Formula & Space group & Case & Theory & Remark & Result & experimental value \\
\hline
trigonal Au2Cu & P-3m1, no. 164 & - & PW91 & - & N(E) within ~0.2 eV of EF 0.281 states/eV per atom; average electron speed at the Fermi level 11.87 10⁵ m/s & - \\
A15 Nb3Ga & Pm-3n & neutral Nb vacancy, 32-atom cell, Nb-rich & r²SCAN & - & energy of formation 1.93 eV & - \\
GeSi2N4 & P21/m & - & PBE & doubtful: it includes the strain energy of another functional's geometry & heat of formation -0.73 eV/atom & - \\
monoclinic KFeSe2 & C2/c, no. 15 & - & HSEsol & - & calculated width of the largest electronic gap close to EF 2.002 eV; calculated energy separation between the highest filled and lowest empty states 2.002 eV; maximum spin magnetic moment on a single atom 3.610 μ_B & ordered moment = 3 μB (powder, for Fe, neutron diffraction) \\
SnSi2O6 & C2 & Bi substituting for Sn, 1 in 4 & LDA & doubtful: it includes the strain energy of another functional's geometry & substitutional energy 2.64 eV & - \\
hcp elemental ruthenium & - & (0001) surface plane, d_slab = 17.2 Å & MACE-MPA-0 (machine-learned potential) & - & γ_surf 2.68 J m⁻² & - \\
tetragonal LiLaAg2 & P4/mmm, no. 123 & - & PW91 & - & V/N 23.1 Å^3/atom & - \\
t-hafnium(IV) oxide & - & (100) surface plane, d_slab = 3.6 Å & r²SCAN+D3(BJ)-ATM & - & calculated smallest direct gap 4.504 eV & bulk HfO2 (phase not stated): smallest direct gap = 5.9 eV \\
monoclinic PdTaNbS6 & Cm, no. 8 & - & PBE+D3(BJ) & - & average interlayer spacing 5.684 Å & - \\
ReAg2Cl6 & R-3 & - & rVV10 & not the ground state & maximum spin magnetic moment on a single atom 1.742 μ_B & - \\
PbSnSe3 & - & nanosheet & PBE & - & N(E) within ~0.4 eV of EF 0.349 states/eV per atom & - \\
BiSbSe2Te & R3m & sheet, 1 layer & r²SCAN+D4 & - & ionization potential 5.76 eV & - \\
monoclinic Si5C3Ge2 & C2, no. 5 & neutral Si vacancy (V_Si) (site 2 of 3), relative to the pure elements, supercell of 30 atoms & SevenNet-l3i5 (machine-learned potential) & - & energy of formation 1.16 eV & - \\
Zn5S4Te & I-4m2 & (100) surface, 7.7 Å film & LDA & - & mean nearest-neighbor separation 2.286 Å; film thickness measured between the outermost atomic centers 6.947 Å; shortest interatomic distance 2.236 Å & - \\
GaAlN2 & P3m1 & (11-20) surface, 9.5 Å film & RPBE & - & ionization potential 5.67 eV & - \\
TiNbCu2 & P2/m & (001) surface, 8.8 Å film & r²SCAN & - & WF 4.46 eV & - \\
tetragonal In2AgSn & P4/mmm, no. 123 & - & PBE & doubtful & average electron speed at the Fermi level 7.909 10⁵ m/s & - \\
rhombohedral In2Ga2P3As & R3m, no. 160 & neutral P antisite on the As site (P_As), cell size N_atoms = 32 & PBE0 & - & calculated width of the largest electronic gap close to EF 1.808 eV; calculated energy separation between the highest filled and lowest empty states 1.808 eV & - \\
monoclinic RuCo2 & C2/m, no. 12 & - & PBEsol & - & heat of formation 0.11 eV/atom & - \\
cubic ordered Ba0.75Sr0.25 & Fm-3m, no. 225 & - & PBEsol & - & V/N 56.5 Å^3/atom & - \\
alpha-molybdenum(IV) telluride & - & nanosheet, 1L nanosheet & LDA & - & ionization potential 5.06 eV & MoTe2 (P63/mmc): ionisation energy = 4.9 eV ((0001) face, photoemission) \\
rhombohedral NaLiTaNbO6 & R3, no. 146 & - & PBE & doubtful: it includes the strain energy of another functional's geometry & heat of formation -2.63 eV/atom & - \\
Ga2AlN3 & P63mc & Pb substituting for Ga (site 1 of 2), 1 in 12 & PBE & - & total magnetic moment per cell 0.931 μ_B; maximum spin magnetic moment on a single atom 0.175 μ_B & - \\
rhombohedral Al2CTe & R3m, no. 160 & neutral H in an interstitial position (H_i), relative to the pure elements, supercell of 64 atoms & r²SCAN & doubtful: it includes the strain energy of another functional's geometry & energy of formation -0.12 eV & - \\
orthorhombic AgCu2Sn & Cmcm, no. 63 & (001) surface plane, d_slab = 6.6 Å & r²SCAN & - & γ_surf 0.92 J m⁻² & - \\
rhombohedral Bi2Se3 & R-3m & sheet, 1 layer & r²SCAN+D3(BJ) & - & ionization potential 6.20 eV & - \\
Y2TaNbO8 & C2 & neutral Nb interstitial, 24-atom cell & SCAN & - & total magnetic moment per cell 1 μ_B; maximum spin magnetic moment on a single atom 0.354 μ_B & - \\
monoclinic AlIn2GaAsP3 & Cm, no. 8 & - & PET-OMat-S+D3(BJ) (machine-learned potential) & - & alloy formation enthalpy from the P-42m parent compounds AlIn2GaAs4 and AlIn2GaP4 4.900 meV atom⁻¹ & - \\
rhombohedral ordered Hf0.2Zr0.8N & R-3m, no. 166 & - & PET-MAD-S 1.6 (machine-learned potential) & - & shear modulus (VRH average) 131.6 GPa; E_Hill 326.5 GPa; C11 375.6 GPa; C12 109.9 GPa; C13 144.9 GPa; C33 339.1 GPa & - \\
monoclinic ordered ZrSi0.5Ge0.5 & P21/m, no. 11 & (010) surface plane, d_slab = 7.7 Å & PBE & - & WF 3.53 eV & - \\
cubic molybdenum (Mo) & Im-3m, no. 229 & (001) surface plane, d_slab = 6.3 Å & WC & doubtful: it includes the strain energy of another functional's geometry & γ_surf 3.64 J m⁻² & Mo (Im-3m): mean surface energy = 1.96 J/m² (at melting point) \\
antifluorite dilithium oxide & - & (111) surface plane, d_slab = 13.2 Å & PBEsol & - & electron affinity 0.90 eV & - \\